DFT results

Y3AlIn2N6 (P31m) by PET-OMat-S (machine-learned potential) → G_VRH 45.03 GPa, VRH Young's modulus 119.8 GPa, c11 190.0 GPa, c12 92.08 GPa, c13 93.77 GPa, c33 136.5 GPa
La2WO6 (P2_12_12_1), +1% uniaxial strain parallel to [010] by r2SCAN meta-GGA → atomic volume 15 Å3/atom [observed: unstrained La2WO6 (Pmn21): volume 15.04 Å³/atom (298 K, diffraction)]
BaAl2SnO6 (R32), under 4 GPa pressure by rigid-ion Morse (force field) → atomic volume 11 Å3/atom
MgZnO2 (R-3m) by GW (G₀W₀@PBEsol) → computed minimum direct energy gap 4.962 eV [observed: MgZnO2 (alloy, P63mc): band gap 4.5 eV (film)]
ordered InAs0.5Sb0.5 (P4mm), initial symmetry Pmm2 by r2SCAN meta-GGA (remark: doubtful) → average DOS within approximately ±0.4 eV of the Fermi level 0.344 states/eV per atom
Cs2GeI6 (Fm-3m), -3.6% uniaxial strain along [110] by PW91 → ΔE vs. the undeformed cell 1.506 meV per atom, uniaxial stress (+ tensile, − compressive) -0.277 GPa
Sc5Al3N8 (P3m1) by PET-MAD-S 1.6 (machine-learned potential) → G_VRH 54.95 GPa, VRH Young's modulus 147.7 GPa, c11 244.8 GPa, c12 120.9 GPa, c13 136.8 GPa, c33 165.3 GPa
WO3 (Pm-3m) by DFT (PBE) → atomic volume 14 Å3/atom [observed: WO3 (P21/c): volume 13.24 Å³/atom (diffraction)]
zincblende zinc sulphide (F-43m), +1% (001) biaxial strain by DFT-LDA → total (electronic + ionic) dielectric constant 9 [observed: unstrained ZnS (cubic, F-43m): static permittivity 8.32]
Cd2Cu3S3Se2 (R3m) by MACE-MPA-0 (machine-learned potential) → formation enthalpy -0.3 eV per atom
TlBiSe2 (thallium bismuth selenide) (R-3m), -1% (0001) biaxial strain by DFT (PBEsol) (remark: without LO-TO splitting) → maximum zone-center phonon frequency (no LO-TO splitting) 146 cm⁻¹
ordered Si0.5Sn0.5 (Cm), +2% (001) biaxial strain by GFN1-xTB (tight binding) → atomic volume 27 Å3/atom